Simulation summary

fct CoPt, under biaxial strain of +4.5% in the (001) plane by PBEsol => volume 13.4 Å³/atom; vs experimental value: unstrained CoPt (P4/mmm): volume = 13.34 Å³/atom (diffraction)
mercury iodide (HgI) [F4̄3m, No. 216], 0.5 GPa by LDA => volume 40.7 Å³/atom; vs experimental value: HgI (I4/mmm) at ambient pressure: volume = 35.39 Å³/atom (diffraction)
AuSnBi [F-43m] by BEEF-vdW => volume 29.0 Å³/atom
RbZnInCl6 [P312] by PBEsol+D3 => volume 28.3 Å³/atom